DFT results

According to r2SCAN+rVV10, Sc₂GaAl₃N₆ (P3m1) has a volume of 9.4 Å³/atom.

According to optB88-vdW, L12 ZrPt3 (Pm-3m) has a volume of 16.6 Å³/atom. Experimentally, it has a volume of 15.88 Å³/atom (diffraction).